C4H6Cl4Cu4N4 (P21/c): calculated and measured properties

### Volume
| source | value | notes |
|---|---|---|
| r²SCAN+rVV10 | 12.59 Å³/atom | calculated |
| measured | 13.04 Å³/atom | 296 K, diffraction |